Calculated properties

Crystal; Space group; Case; Method; Remark; Result; expt.
Ba3WN4; Pbca; -; DFT (r2SCAN); -; "shear modulus G 21 GPa; Young's modulus E 56 GPa"; -
BaAg4Te3; P4/mmm; (102) surface; r2SCAN+rVV10; -; VBM depth below vacuum 4.2 eV; -
NbCaO4; P21/c; -; hybrid DFT (HSE06); -; "calculated direct band gap 3.84 eV; calculated E_g (with SOC) 3.84 eV; density 4.33 g/cc; E_hull (compound itself excluded from the hull) 85 meV/atom"; -
Cu4Nb5Si4; I4/m; -; r2SCAN, for the best-conducting or the mean polarisation; above a zero of ε1 at 0.46 eV that is too damped to count; lowest plasmon energy for the electric field along the most conductive direction or averaged over directions 19.61 eV; -
BeV4C2; Cmcm; -; DFT (r2SCAN); -; calculated VBM–CBM gap 0.0 eV; -
TaBO4; I41/amd; -; hybrid DFT (HSE06); -; atomic volume 9 Å^3/atom; volume 8.82 Å³/atom (diffraction)
TiZr2N; P63/mmc; -; DFT (r2SCAN); -; atomic volume 17 Å^3/atom; -
Sr2HoNbO6; I4/m; -; DFT (r2SCAN); 4f levels left out; calculated VBM–CBM gap 3.9 eV; -
Cu3Se2S; Cmcm; -; DFT (r2SCAN); -; "phonon mean free path at which the normalized cumulative κ_L reaches 0.5 (BTE with r2SCAN, T = 300 K) 10.8 nm; proportion of heat-carrying phonon scattering due to four-phonon interactions in an r2SCAN BTE calculation at 300 K 32.5 %"; -
PtNb2Te6; C2/m; -; r2SCAN+D4; -; "density 7.65 g/cc; E_hull (compound itself excluded from the hull) 34 meV/atom; total DOS at the Fermi energy 0.22 per eV per atom"; -
AlTa3; Cmcm; -; DFT (r2SCAN); -; "ratio of the second-largest to the largest principal plasma energy 0.90; solar absorptance α_s (flat surface) 41 %; light transmittance τ_v of a layer of thickness 10 nm under daylight illumination 19 %; −ε_1/ε_2 at 633 nm 0.00; reflectance (633 nm) 57 %; variation of reflectance R with polarisation at 633 nm 3 points"; -
Hg2CuBSe4; I-4; -; Boltzmann equation in r2SCAN; without scattering by electrons; "max-to-min anisotropy ratio of the phonon thermal conductivity at 300 K from r²SCAN BTE calculations 1.18; worst-direction phonon thermal conductivity k_ph at 300 K (Boltzmann transport, r2SCAN) 0.62 W/m-K; orientationally averaged κ_lat at 300 K from r2SCAN 0.69 W/m-K"; -
GaSe2; P-1; -; DFT (r2SCAN); -; high-frequency dielectric constant ε_∞ (r2SCAN) 6.67; -
Sr3(BO3)2; R-3c; -; DFT (r2SCAN); without LO-TO splitting; maximum zone-center phonon frequency (no LO-TO splitting) 1241 cm^-1; -
Ta2SrO6; C2/c; -; r2SCAN+rVV10; -; ΔE_f -3.2 eV/atom; -
Zr8O3N2; R-3m; -; DFT (r2SCAN); -; "electrical resistivity due to phonon scattering at 300 K in the direction of highest conductivity, calculated with r²SCAN 88.55 μΩ·cm; resistivity anisotropy ρ_max/ρ_min (r2SCAN) 1.60; phonon contribution to the resistivity at 77 K (Ziman formula, r2SCAN meta-GGA) 16.46 μΩ·cm; temperature coefficient of resistivity (TCR) due to electron-phonon scattering at 300 K 0.386 % per K; Drude momentum relaxation time at T = 300 K calculated with r²SCAN 7.8 fs; unscreened plasma frequency ω_p from the r²SCAN functional 2.31 eV"; -